* NbSiC$_{2}$ (#8): MACE-MPA-0 (machine-learned potential) bulk modulus B 149 GPa
* TiCrO4 (Cmmm), (010) surface, 6.5 Å film: DFT (PBE) work function 6.0 eV
* MnCr$_{2}$S$_{4}$ (#141), indium on the manganese site (In$_\text{Mn}$), 1 in 4: DFT (PBE) substitution energy E$_{sub}$ 0.6 eV
* BaMn2P2, (101) film, about 7 Å thick, with Sb for the outermost P: RPBE net magnetization 0.9 μB per atom
* YBiSSe2 (R3m): PBE+D3(BJ) directionally averaged hole effective mass (harmonic mean) 0.828 m₀
* ordered WS$_{1.5}$Se$_{0.5}$ (#156), phosphorus on the sulfur site (P$_\text{S}$) (site 2 of 3), 1 in 12: rev-vdW-DF2 unit-cell parameter a 3.213 Å, lattice parameter c 12.41 Å, average distance from the impurity site to the 3 nearest atoms 2.414 Å, change in cell volume per atom -0.570 %
* In2Al3As5 (C2): DFT (PBEsol) directionally averaged hole effective mass (harmonic mean) 0.154 m₀
* face-centered cubic Li, (110) surface, 6.1 Å film: DFT (LDA) surface energy γ 0.6 J/m²
* Cs (#225): PBE+D3(BJ) density of states within about 0.2 eV of the Fermi energy 1.234 states/eV per atom, average Fermi velocity 5.477 10⁵ m/s
* ordered W$_{0.75}$Mo$_{0.25}$Si$_{2}$ (#10), niobium on the tungsten site (Nb$_\text{W}$) (site 1 of 2), 1 in 6: DFT (PBEsol) unit-cell parameter a 4.538 Å, length of lattice vector b 4.532 Å, lattice parameter c 7.853 Å, average distance from the impurity site to the 10 nearest atoms 2.623 Å, change in cell volume per atom 0.912 %
* InSb, film with its surfaces parallel to the (10$\bar{1}$0) planes, about 12 Å thick, with P for the outermost Sb: rVV10 ionization energy 5.0 eV
* wurtzite ZnS (#186), neutral vacant sulfur site (Va$_\text{S}$), 36-atom cell, Zn-rich: r2SCAN+rVV10 (remark: doubtful: it includes the strain energy of another functional's geometry) formation energy E$_{f}$ 2.2 eV
* HfTa2NbC4 (C2/m): PET-OMat-S (machine-learned potential) formation energy per atom -0.7 eV per atom
* Co (#225), (001) surface, 8.7 Å film: DFT (r2SCAN) net magnetization 1.9 μB per atom
* MoSSe (#156), vanadium on the molybdenum site (site 3 of 4), 25% V: DFT (r2SCAN) net spin magnetic moment per cell 0.953 μ_B, highest spin magnetic moment among all atomic sites 0.958 μ_B
* InBP2, (11-20) film, about 7 Å thick (on the ordered crystal's own axes): DFT (LDA) computed electronic band gap 0.5 eV
* BaSrTi$_{2}$O$_{6}$ (#225): AM05 (remark: doubtful: the cell and its end members may not have kept one structure) excess enthalpy over a mechanical mixture of Pm$\bar{3}$m SrTiO$_{3}$ and Pm$\bar{3}$m BaTiO$_{3}$ 6.208 meV/atom
* AgGaTe$_{2}$ (#122), (110) surface, 11.1 Å film: r2SCAN+D3(BJ) electron affinity χ 3.9 eV
* HfIr$_{3}$Co$_{3}$As$_{4}$ (#38): DFT (PBE) crystallographic density D$_{x}$ 12.78 g cm⁻³, mean NN distance 2.410 Å, unit-cell parameter a 3.697 Å, length of lattice vector b 7.102 Å, lattice parameter c 12.19 Å, mean bond length at the Co site for 2-fold coordination 2.356 Å
* TiSiO4 (F-43m), Al substituting for Si, 25% Al: DFT (PBE) net spin magnetic moment per cell 0.995 μ_B, highest spin magnetic moment among all atomic sites 0.083 μ_B
* cubic perovskite CaTiO$_{3}$: rigid-ion Morse (force field) volume 11 Å³/atom [measured: CaTiO3 (Pnma): volume 11.18 Å³/atom (diffraction)]
* TiPdGe (#189): DFT (PBEsol) density of states within about 0.2 eV of the Fermi energy 0.490 states/eV per atom
* Sb4SSe2Te3 (Cm), sheet, 2 layers: HSEsol (remark: doubtful) electron affinity χ 4.3 eV
* ordered AlP$_{0.75}$As$_{0.25}$ (#38), neutral aluminum-on-arsenic antisite (Al$_\text{As}$), under -1% of biaxial strain in the (001) plane, 32-atom cell: DFT (PBE) (remark: doubtful) net spin magnetic moment per cell 0.387 μ_B, highest spin magnetic moment among all atomic sites 0.030 μ_B